Simulation summary

With MACE-MPA-0 (machine-learned potential), we obtain for Fe7Pd (Im-3m) a longitudinal wave speed c_L in a polycrystal of 5.875 km s⁻¹, a transverse acoustic velocity v_T in polycrystalline form of 3.053 km s⁻¹ and a Θ_D (elastic) of 439.1 K.
Calculations on FeCo3 (Pm-3m) with PET-OMat-S (machine-learned potential) yield a longitudinal wave speed c_L in a polycrystal of 5.705 km s⁻¹, a transverse acoustic velocity v_T in polycrystalline form of 2.952 km s⁻¹ and a Θ_D (elastic) of 441.6 K.
With PET-OMat-S (machine-learned potential), we obtain for NiSe (F-43m) a longitudinal wave speed c_L in a polycrystal of 3.944 km s⁻¹, a transverse acoustic velocity v_T in polycrystalline form of 1.016 km s⁻¹ and a Θ_D (elastic) of 129.8 K.
Calculations on rock-salt SnTe (Fm-3m) with r²SCAN yield a longitudinal wave speed c_L in a polycrystal of 3.673 km s⁻¹, a transverse acoustic velocity v_T in polycrystalline form of 2.208 km s⁻¹ and a Θ_D (elastic) of 228.2 K. In experiments on it, the longitudinal speed of sound is 3005 m/s, the transverse speed of sound is 1750 m/s (ultrasonic pulse echo) and the Debye temperature is 170.5 K (NaCl type, 4.5e+20 carriers per cm³, from elastic constants).
With SevenNet-l3i5 (machine-learned potential), we obtain for LiCaHgAl (F-43m) a longitudinal wave speed c_L in a polycrystal of 3.050 km s⁻¹, a transverse acoustic velocity v_T in polycrystalline form of 1.083 km s⁻¹ and a Θ_D (elastic) of 132.5 K.
Calculations on HScO2 (Pa-3) with PET-OMat-S+D3(BJ) (machine-learned potential) yield a longitudinal wave speed c_L in a polycrystal of 8.813 km s⁻¹, a transverse acoustic velocity v_T in polycrystalline form of 4.794 km s⁻¹ and a Θ_D (elastic) of 770.1 K.
With GGA-PBE, we obtain for AlIn3Bi4 (P-43m) (remark: doubtful) a longitudinal wave speed c_L in a polycrystal of 2.726 km s⁻¹, a transverse acoustic velocity v_T in polycrystalline form of 1.363 km s⁻¹ and a Θ_D (elastic) of 135.0 K.
Calculations on YbNiSb (F-43m) with PET-OMat-S (machine-learned potential) yield a longitudinal wave speed c_L in a polycrystal of 4.309 km s⁻¹, a transverse acoustic velocity v_T in polycrystalline form of 2.537 km s⁻¹ and a Θ_D (elastic) of 305.4 K.
Calculations on cuprite dicopper oxide with GGA-PBE (remark: doubtful) yield a longitudinal wave speed c_L in a polycrystal of 4.420 km s⁻¹, a transverse acoustic velocity v_T in polycrystalline form of 1.109 km s⁻¹ and a Θ_D (elastic) of 159.5 K. When Cu2O (Pn-3m) is measured, the longitudinal speed of sound is 4.5 km/s (single crystal) and the Debye temperature is 181 K (from elastic constants).
Calculations on cubic KCdF3 (Pm-3m) with PET-OMat-S (machine-learned potential) yield a longitudinal wave speed c_L in a polycrystal of 4.640 km s⁻¹, a transverse acoustic velocity v_T in polycrystalline form of 2.327 km s⁻¹ and a Θ_D (elastic) of 297.4 K.
With MACE-MPA-0 (machine-learned potential), we obtain for FeSi-type ruthenium monosilicide a longitudinal wave speed c_L in a polycrystal of 6.546 km s⁻¹, a transverse acoustic velocity v_T in polycrystalline form of 3.766 km s⁻¹ and a Θ_D (elastic) of 527.5 K.
With MACE-MPA-0 (machine-learned potential), we obtain for C15 yttrium dialuminide a longitudinal wave speed c_L in a polycrystal of 6.090 km s⁻¹, a transverse acoustic velocity v_T in polycrystalline form of 3.765 km s⁻¹ and a Θ_D (elastic) of 452.6 K. In experiments on YAl2 (Fd-3m), the Debye temperature is 473 K (MgCu2 type, calorimetric, specific heat).
Calculations on ScLiSn (F-43m) with PET-MAD-S 1.6 (machine-learned potential) yield a longitudinal wave speed c_L in a polycrystal of 4.440 km s⁻¹, a transverse acoustic velocity v_T in polycrystalline form of 2.458 km s⁻¹ and a Θ_D (elastic) of 295.8 K.
With PET-OMat-S (machine-learned potential), we obtain for CoSn (Pm-3m) a longitudinal wave speed c_L in a polycrystal of 3.835 km s⁻¹, a transverse acoustic velocity v_T in polycrystalline form of 1.350 km s⁻¹ and a Θ_D (elastic) of 182.4 K.
With SevenNet-l3i5 (machine-learned potential), we obtain for MgZnAl4O8 (F-43m) a longitudinal wave speed c_L in a polycrystal of 8.893 km s⁻¹, a transverse acoustic velocity v_T in polycrystalline form of 4.885 km s⁻¹ and a Θ_D (elastic) of 758.8 K.
Calculations on antifluorite dirhodium phosphide (in the Rh2As lattice) with MACE-MPA-0 (machine-learned potential) yield a longitudinal wave speed c_L in a polycrystal of 5.241 km s⁻¹, a transverse acoustic velocity v_T in polycrystalline form of 2.818 km s⁻¹ and a Θ_D (elastic) of 375.4 K.
With PET-OMat-S (machine-learned potential), we obtain for Pt7Au (Fm-3m) a longitudinal wave speed c_L in a polycrystal of 3.784 km s⁻¹, a transverse acoustic velocity v_T in polycrystalline form of 1.472 km s⁻¹ and a Θ_D (elastic) of 197.8 K.
With GGA-PBE, we obtain for Be5Pt (F-43m) a longitudinal wave speed c_L in a polycrystal of 7.161 km s⁻¹, a transverse acoustic velocity v_T in polycrystalline form of 4.640 km s⁻¹ and a Θ_D (elastic) of 732.1 K.
Calculations on fcc Pm with MACE-MPA-0 (machine-learned potential) yield a longitudinal wave speed c_L in a polycrystal of 2.969 km s⁻¹, a transverse acoustic velocity v_T in polycrystalline form of 1.762 km s⁻¹ and a Θ_D (elastic) of 178.3 K.
With PW91, we obtain for SnSe (tin(II) selenide) (Fm-3m) (in the PbSe lattice) a longitudinal wave speed c_L in a polycrystal of 3.564 km s⁻¹, a transverse acoustic velocity v_T in polycrystalline form of 2.135 km s⁻¹ and a Θ_D (elastic) of 225.2 K. In the lab, unstrained SnSe (Pnma) shows a transverse speed of sound of 1250 m/s (ultrasonic pulse echo) and a Debye temperature of 142 K (300 K, from elastic constants, derived from sound speeds along b, ultrasonic pulse-echo). In the lab, unstrained SnSe (α, Pnma) shows a longitudinal speed of sound of 2717 m/s, or 2.717 km/s.
Calculations on B2 MgRh with MACE-MPA-0 (machine-learned potential) yield a longitudinal wave speed c_L in a polycrystal of 5.165 km s⁻¹, a transverse acoustic velocity v_T in polycrystalline form of 2.888 km s⁻¹ and a Θ_D (elastic) of 384.8 K.
With MACE-MPA-0 (machine-learned potential), we obtain for inverse perovskite Sc3AlN (in the Sc3InN lattice) a longitudinal wave speed c_L in a polycrystal of 7.500 km s⁻¹, a transverse acoustic velocity v_T in polycrystalline form of 4.717 km s⁻¹ and a Θ_D (elastic) of 590.6 K.
With PET-OMat-S+D3(BJ) (machine-learned potential), we obtain for LiAl5S8 (F-43m) a longitudinal wave speed c_L in a polycrystal of 7.262 km s⁻¹, a transverse acoustic velocity v_T in polycrystalline form of 4.024 km s⁻¹ and a Θ_D (elastic) of 514.0 K.
With MACE-MPA-0 (machine-learned potential), we obtain for NaBr (sodium bromide) (Fm-3m) (in the AgBr lattice) a longitudinal wave speed c_L in a polycrystal of 3.835 km s⁻¹, a transverse acoustic velocity v_T in polycrystalline form of 2.110 km s⁻¹ and a Θ_D (elastic) of 239.3 K. In the lab, unstrained NaBr (Fm-3m) shows a transverse speed of sound of 1.885 km/s (298 K). In the lab, unstrained NaBr (cubic, Fm-3m) shows a Debye temperature of 225 K (single crystal). In the lab, unstrained NaBr (rock salt, Fm-3m) shows a longitudinal speed of sound of 3.33 km/s (300 K, Hill average of single-crystal elastic constants, ultrasonic pulse).
Calculations on NaCl-type tin(II) sulfide with GGA-PBEsol yield a longitudinal wave speed c_L in a polycrystal of 4.442 km s⁻¹, a transverse acoustic velocity v_T in polycrystalline form of 2.478 km s⁻¹ and a Θ_D (elastic) of 286.4 K. In the lab, SnS (Pnma) shows a longitudinal speed of sound of 3715 m/s (ultrasonic pulse echo) and a transverse speed of sound of 1701 m/s (ultrasonic pulse echo). In the lab, SnS (phase not stated) shows a Debye temperature of 270 K (80 K).
Calculations on Ti4C3N (Pm-3m) with PET-MAD-S 1.6 (machine-learned potential) yield a longitudinal wave speed c_L in a polycrystal of 9.990 km s⁻¹, a transverse acoustic velocity v_T in polycrystalline form of 6.041 km s⁻¹ and a Θ_D (elastic) of 921.2 K.
Calculations on half-Heusler MgAuSn (F-43m) with PET-OMAD-S (machine-learned potential) yield a longitudinal wave speed c_L in a polycrystal of 3.634 km s⁻¹, a transverse acoustic velocity v_T in polycrystalline form of 1.897 km s⁻¹ and a Θ_D (elastic) of 225.6 K.
With SevenNet-l3i5 (machine-learned potential), we obtain for InS (Fm-3m) (on the lattice of InSe) a longitudinal wave speed c_L in a polycrystal of 3.085 km s⁻¹, a transverse acoustic velocity v_T in polycrystalline form of 1.702 km s⁻¹ and a Θ_D (elastic) of 190.3 K.
With MACE-MPA-0 (machine-learned potential), we obtain for C15 ThIr2 a longitudinal wave speed c_L in a polycrystal of 3.905 km s⁻¹, a transverse acoustic velocity v_T in polycrystalline form of 1.607 km s⁻¹ and a Θ_D (elastic) of 202.7 K. Experiment gives it a Debye temperature of 230 K (calorimetric, T³ term of the low-temperature heat capacity).
With PET-OMat-S (machine-learned potential), we obtain for L12 TiCo3 (Pm-3m) a longitudinal wave speed c_L in a polycrystal of 5.882 km s⁻¹, a transverse acoustic velocity v_T in polycrystalline form of 3.115 km s⁻¹ and a Θ_D (elastic) of 460.5 K.
With PET-OMat-S (machine-learned potential), we obtain for RuGe (Pm-3m) a longitudinal wave speed c_L in a polycrystal of 5.295 km s⁻¹, a transverse acoustic velocity v_T in polycrystalline form of 2.544 km s⁻¹ and a Θ_D (elastic) of 353.5 K.
With GGA-PBEsol, we obtain for inverse perovskite Ba3PbO (Pm-3m) a longitudinal wave speed c_L in a polycrystal of 3.410 km s⁻¹, a transverse acoustic velocity v_T in polycrystalline form of 2.043 km s⁻¹ and a Θ_D (elastic) of 211.1 K.